Simulation summary

When GeSi₅ (C222) is calculated with HSE06 hybrid DFT, the V/N is 20.4 Å³ per atom. We ran DFT (PBEsol) on intermetallic Ti₂CrPt (Ama2) (remark: not the ground state) and found that its enthalpy of formation is -0.51 eV/atom. When Ga₃AlNBi₃ (Pmm2) is calculated with DFT (PBEsol), the N(E) within ~0.2 eV of EF is 0.464 states/eV per atom. Measurements on Cu (Fm-3m) find a volume of 11.58 Å³/atom (diffraction). When Cu (Im3̄m) is calculated with DFT (PBEsol), the V/N is 11.3 Å³ per atom. We ran DFT (PBEsol) on intermetallic Ni₂Mo (P6₃/mmc) and found that its ρ is 9.997 g/cm^3, its nearest-neighbor distance averaged over all atoms is 2.429 Å, its length of lattice vector a is 4.634 Å, its c-axis length is 7.621 Å and its mean distance between the nickel site and the 6 closest atoms is 2.328 Å. We ran DFT (PBEsol) on columbite CaNb₂O₆ and found that its hole conductivity effective mass (directional harmonic mean) is 2.422 m_e. We ran HSE06 hybrid DFT on Cd2Zn4S2TeSe3 (Cm) (-1% uniaxial strain along [001]) and found that its length of lattice vector a is 21.40 Å, its lattice parameter b is 4.146 Å, its c-axis length is 7.074 Å, its ρ is 5.119 g/cm^3, its nearest-neighbor distance averaged over all atoms is 2.446 Å and its shortest Se–X distance (X in the first shell) is 2.453 Å. When Ga4Se3S (P63mc) (+2.4% uniaxial strain along [1-100], other dimensions held) is calculated with MACE-MPA-0+D3(BJ) (machine-learned potential), the ΔE vs. the undeformed cell is 3.863 meV atom⁻¹ and the longitudinal stress in uniaxial tension (+) or compression (−) is 2.061 GPa.